Volume: theory against experiment

beta-PdBi
- calculated, GGA-PBE: 21.98 Å³/atom
- calculated, PET-MAD-S 1.6 (machine-learned potential): 21.5 Å³/atom
- calculated, r²SCAN: 21.45 Å³/atom
- calculated, MACE-MPA-0 (machine-learned potential): 21.91 Å³/atom
- calculated, GGA-PBEsol: 20.88 Å³/atom
- calculated, PET-OMAD-S (machine-learned potential): 20.85 Å³/atom
- calculated, SevenNet-0 (machine-learned potential): 22.02 Å³/atom
- calculated, SevenNet-l3i5 (machine-learned potential): 22 Å³/atom
- expt.: 20.90 Å³/atom (diffraction)

Ba2Pd5Ge4 (Cmce)
- calculated, r²SCAN: 21.14 Å³/atom
- expt.: 20.69 Å³/atom (173 K, diffraction)

Ho2AlSi2 (Immm)
- calculated, r²SCAN: 19.89 Å³/atom
- calculated, GGA-PBE: 20.1 Å³/atom
- expt.: 19.78 Å³/atom (diffraction)

Dy2CuGe4O12 (P-1)
- calculated, r²SCAN: 13.18 Å³/atom
- calculated, r²SCAN+U: 13.18 Å³/atom
- calculated, r²SCAN+rVV10: 12.98 Å³/atom
- expt.: 13.24 Å³/atom (diffraction)